First-principles data

Calculations on PbSnP2 (space group R3m) with PBE+D3(BJ) (remark: without LO-TO splitting) yield a highest zone-center phonon of 368 cm-1.
With DFT-r2SCAN, we obtain for Ag3NO4 (space group P-43n) (remark: without LO-TO splitting) a highest zone-center phonon of 850 cm-1.
With DFT-PBE, we obtain for MgZnO2 (space group P3m1) (ε_biax = +0.5% in the (0001) plane) (remark: without LO-TO splitting) a highest zone-center phonon of 512 cm-1.
With DFT-r2SCAN, we obtain for hexagonal GaN (remark: without LO-TO splitting) a highest zone-center phonon of 697 cm-1. Experimentally, it has a highest zone-centre phonon of 692 cm⁻¹ (300 K, inelastic x-ray scattering).
Calculations on InGaSeTe (space group P-3m1) (ε_biax = +2% in the (0001) plane) with MACE-MPA-0+D3(BJ) (machine-learned potential) (remark: without LO-TO splitting) yield a highest zone-center phonon of 242 cm-1.
With DFT-r2SCAN, we obtain for δ-TiN (remark: without LO-TO splitting) a highest zone-center phonon of 523 cm-1.
Calculations on Ba2TiSnO6 (space group Fm-3m) (ε_biax = +1.6% in the (001) plane) with DFT-PBEsol (remark: without LO-TO splitting) yield a highest zone-center phonon of 732 cm-1.
With DFT-PBEsol, we obtain for Li2GeMoO6 (space group R-3) (+3% shear, axes [11-20] and [1-100]) (remark: without LO-TO splitting) a highest zone-center phonon of 859 cm-1.
With MACE-MPA-0 (machine-learned potential), we obtain for Sn3Zn2O5 (space group R-3m) (remark: without LO-TO splitting) a highest zone-center phonon of 410 cm-1.
With CHGNet 0.3.0 (machine-learned potential), we obtain for L12 PtFe3 (space group Pm-3m) (remark: without LO-TO splitting) a highest zone-center phonon of 92 cm-1.
With DFT-PBE, we obtain for TeSe5 (space group C2) (1.5 GPa) (remark: without LO-TO splitting) a highest zone-center phonon of 208 cm-1.
With DFT-PBEsol, we obtain for TiSiO4 (space group Cmmm) (ε_biax = -0.75% in the (010) plane) (remark: without LO-TO splitting) a highest zone-center phonon of 862 cm-1.
Calculations on Y3O4Cl (space group P4/mmm) with MACE-MPA-0 (machine-learned potential) (remark: without LO-TO splitting) yield a highest zone-center phonon of 539 cm-1.
With DFT (LDA), we obtain for B2NAs (space group P-6m2) (at the lattice parameters of B2NP) (remark: without LO-TO splitting) a highest zone-center phonon of 1387 cm-1.
With PBE+D3, we obtain for wurtzite ZnO (space group P63mc) (+1.5% [11-20] uniaxial strain) (remark: without LO-TO splitting) a highest zone-center phonon of 521 cm-1. Experiment gives unstrained ZnO (P63mc) a highest zone-centre phonon of 551.7 cm⁻¹ (single crystal, 10 K, inelastic neutron scattering).
Calculations on Cd2GaTaAs4 (space group Pmm2) with PET-OMat-S (machine-learned potential) (remark: without LO-TO splitting) yield a highest zone-center phonon of 247 cm-1.
Calculations on diamond-cubic Ge (space group Fd-3m) with DFT-PBEsol (remark: without LO-TO splitting) yield a highest zone-center phonon of 285 cm-1. Experiment gives it a highest zone-centre phonon of 301 cm⁻¹ (Raman spectroscopy).
With Vashishta (force field), we obtain for zinc-blende InP (space group F-43m) (+2.4% shear strain between [110] and [001]) (remark: without LO-TO splitting) a highest zone-center phonon of 323 cm-1. Experimentally, unstrained InP (zinc blende (B3), F-43m) has a highest zone-centre phonon of 306.9 cm⁻¹ (confocal micro-Raman).
With DFT (LDA), we obtain for CdCl2 (space group R-3m) (uniaxially strained by +1.5% along [1-100], zero transverse strain) (remark: without LO-TO splitting) a highest zone-center phonon of 235 cm-1.
Calculations on wurtzite GaAs (space group P63mc) (+2.4% [11-20] uniaxial strain) with DFT-PBE (remark: without LO-TO splitting) yield a highest zone-center phonon of 254 cm-1. When GaAs (P63mc) is measured, the highest zone-centre phonon is 267 cm⁻¹ (nanostructure, Raman scattering at room temperature).
With RPBE, we obtain for Li3LaBi2 (space group P-3m1) (ε_biax = +1% in the (0001) plane) (remark: without LO-TO splitting) a highest zone-center phonon of 322 cm-1.
With DFT-PBE, we obtain for HfNiGe (space group F-43m) (ε_biax = +1% in the (001) plane) (remark: without LO-TO splitting) a highest zone-center phonon of 235 cm-1.
Calculations on Mg5HgS6 (space group P3m1) with PET-OMat-S (machine-learned potential) (remark: without LO-TO splitting) yield a highest zone-center phonon of 381 cm-1.
Calculations on Fe3Ag3Ga2 (space group Pmmm) with MACE-MPA-0 (machine-learned potential) (remark: without LO-TO splitting) yield a highest zone-center phonon of 223 cm-1.
Calculations on wurtzite AlAs (space group P63mc) with DFT-PBE (remark: without LO-TO splitting) yield a highest zone-center phonon of 349 cm-1. Measurements on AlAs (zinc blende, F-43m) find a highest zone-centre phonon of 363 cm⁻¹ (Raman).
Calculations on HfVCN (space group R3m) with PET-MAD-S 1.6 (machine-learned potential) (remark: without LO-TO splitting) yield a highest zone-center phonon of 704 cm-1.
Calculations on MnFeCo3Ni3 (space group P4mm) with MACE-MPA-0 (machine-learned potential) (remark: without LO-TO splitting) yield a highest zone-center phonon of 244 cm-1.
With PET-MAD-S 1.6 (machine-learned potential), we obtain for PbZnSeTe (space group R3m) (remark: without LO-TO splitting) a highest zone-center phonon of 178 cm-1.
With DFT-PBE, we obtain for In3GaSbP3 (space group R3m) (-0.5% biaxial strain in the (0001) plane) (remark: without LO-TO splitting) a highest zone-center phonon of 297 cm-1.
With DFT-PBEsol, we obtain for a freestanding sheet of CdBr2 (remark: without LO-TO splitting) a highest zone-center phonon of 178 cm-1.
Calculations on rutile HfO2 (space group P42/mnm) (ε_biax = +1.5% in the (001) plane) with DFT-PBE (remark: without LO-TO splitting) yield a highest zone-center phonon of 744 cm-1. As measured, unstrained HfO2 (P21/c) has a highest zone-centre phonon of 773 cm⁻¹ (Raman scattering).
With PBE+D3(BJ), we obtain for tetradymite-type Sb2SeTe2 (space group R-3m) (ε_biax = +0.8% in the (0001) plane) (remark: without LO-TO splitting) a highest zone-center phonon of 177 cm-1. Measurements on unstrained Sb2SeTe2 (rhombohedral tetradymite-type, R-3m) find a highest zone-centre phonon of 168 cm⁻¹ (300 K, polarised micro-Raman).